First-principles data

Compound  Symmetry  System  Method  Result  expt.
tetragonal SiGe<sub>3</sub>O<sub>8</sub>  No. 81  under biaxial strain of +1.2% in the (001) plane  r2SCAN meta-GGA  calculated smallest direct gap 4.967 eV  -
rhombohedral Ag<sub>2</sub>SrCdCl<sub>6</sub>  No. 146  -  evGW0@r2SCAN  calculated smallest direct gap 4.706 eV  -
orthorhombic SrB<sub>2</sub>S<sub>4</sub>  No. 66  -  HSE06 hybrid DFT  calculated smallest direct gap 3.525 eV  -
tetragonal Ga<sub>4</sub>BAs<sub>5</sub>  No. 119  +2% [100] uniaxial strain, lateral dimensions fixed  LMBJ  calculated smallest direct gap 0.970 eV  -
trigonal Cd<sub>4</sub>Hg<sub>2</sub>SSe<sub>5</sub>  No. 156  -  PBE0+SOC  calculated smallest direct gap 1.254 eV  -
rhombohedral Ga<sub>5</sub>P<sub>3</sub>As<sub>2</sub>  No. 160  constrained to the In<sub>5</sub>P<sub>3</sub>As<sub>2</sub> lattice  r2SCANh  calculated smallest direct gap 0.235 eV  GaP0.6As0.4 (alloy, F-43m): smallest direct gap = 2.16 eV (polycrystal, 1e+17 carriers per cm³, 300 K, electroreflectance)
rhombohedral RaAl<sub>2</sub>Br<sub>6</sub>  No. 146  constrained to the RaGa<sub>2</sub>Br<sub>6</sub> lattice  HSEsol  calculated smallest direct gap 4.439 eV  -
monoclinic Co<sub>2</sub>SbAsSe<sub>2</sub>  No. 4  constrained to the Co<sub>2</sub>SbAsS<sub>2</sub> lattice  HSE06 hybrid DFT  calculated smallest direct gap 1.400 eV  -
hexagonal rubidium hydride (RbH)  No. 194  -  HSE06 hybrid DFT  calculated smallest direct gap 3.773 eV  RbH (Fm-3m): band gap = 4.91 eV (powder, optical transmission)
orthorhombic Pb<sub>3</sub>SnS<sub>4</sub>  No. 38  -  r2SCAN+rVV10  calculated smallest direct gap 1.208 eV  -
monoclinic dilead trioxide (Pb<sub>2</sub>O<sub>3</sub>)  No. 14  +3% [100] uniaxial strain  HSE06 hybrid DFT  calculated smallest direct gap 2.164 eV  -
cubic ZrAuGa  No. 216  -  WC  calculated smallest direct gap 0.577 eV  -
monoclinic Cs<sub>2</sub>Cd<sub>2</sub>SSe<sub>2</sub>  No. 12  under biaxial strain of +2% in the (100) plane  evGW@r2SCAN  calculated smallest direct gap 2.976 eV  -
MgGeP2  I-42d  +2% biaxial strain in the (100) plane, other dimensions held  HSE06 hybrid DFT  calculated smallest direct gap 2.229 eV; energy relative to the unstrained cell 8.427 meV/atom; mean in-plane stress, positive in tension 2.941 GPa  unstrained MgGeP2 (sphalerite, F-43m): band gap = 2.0 eV
tetragonal Al<sub>4</sub>PAs<sub>2</sub>Sb  No. 82  constrained to the Ga<sub>4</sub>PAs<sub>2</sub>Sb lattice  mTASK  calculated smallest direct gap 2.310 eV  -
monoclinic OsRuSb<sub>4</sub>  No. 10  -  evGW@r2SCAN  calculated smallest direct gap 1.130 eV  -
orthorhombic In<sub>3</sub>AlSbAs<sub>3</sub>  No. 25  -  evGW@r2SCAN  calculated smallest direct gap 0.732 eV  -
Hf2TiS6  P-3m1  +1% biaxial strain in the (0001) plane  DFT-LDA  calculated smallest direct gap 0.494 eV  -
rhombohedral Ca<sub>2</sub>AuP  No. 160  constrained to the Ba<sub>2</sub>AuP lattice  PBE0  calculated smallest direct gap 2.476 eV  -
BeGaAlTe4  I-4  +1.6% biaxial strain in the (001) plane  DFT (PBEsol)  calculated smallest direct gap 1.423 eV  -
rhombohedral Mg<sub>3</sub>Al<sub>2</sub>O<sub>6</sub>  No. 160  constrained to the Mg<sub>3</sub>Ga<sub>2</sub>O<sub>6</sub> lattice  HSE06 hybrid DFT  calculated smallest direct gap 5.060 eV  -
tetragonal GaAl<sub>2</sub>BN<sub>4</sub>  No. 82  (001) biaxial strain, ε<sub>∥</sub> = -3%, ε<sub>⊥</sub> = 0  DD-RSH-CAM  calculated smallest direct gap 5.191 eV  -
trigonal Na<sub>3</sub>Cl<sub>2</sub>Br  No. 164  -  DFT-LDA  calculated smallest direct gap 4.141 eV  -
rhombohedral copper cyanide (CuCN)  No. 160  constrained to the AgCN lattice  revM06  calculated smallest direct gap 6.761 eV  -
orthorhombic lead(II) titanate (PbTiO<sub>3</sub>)  No. 74  -  DFT (PBEsol)  calculated smallest direct gap 1.771 eV  -
rhombohedral CsNaPdH<sub>2</sub>  No. 160  -  AM05  calculated smallest direct gap 2.027 eV  -
α-magnesium dihydride  No. 136  -  DFT (PBEsol)  calculated smallest direct gap 4.411 eV  -
Y2In2Se5S  Cm  -1.5% uniaxial strain along [001]  HSE06+D3(BJ)  calculated smallest direct gap 1.355 eV; energy relative to the unstrained cell 1.115 meV/atom; uniaxial stress, positive in tension -0.869 GPa  -
tetragonal YInGa<sub>2</sub>N<sub>4</sub>  No. 82  (001) biaxial strain, ε<sub>∥</sub> = -3.6%, ε<sub>⊥</sub> = 0  DD-RSH-CAM  calculated smallest direct gap 3.459 eV  -
rhombohedral Al<sub>7</sub>As<sub>3</sub>Sb<sub>4</sub>  No. 160  -  HSE06 hybrid DFT  calculated smallest direct gap 1.154 eV  -
triclinic Bi<sub>5</sub>SbWO<sub>12</sub>  No. 1  under biaxial strain of +3% in the (010) plane  HSE06 hybrid DFT  calculated smallest direct gap 3.496 eV  -
TlAuI2  C2/m  -0.5% uniaxial strain along [001]  SCAN+rVV10  calculated smallest direct gap 2.275 eV  -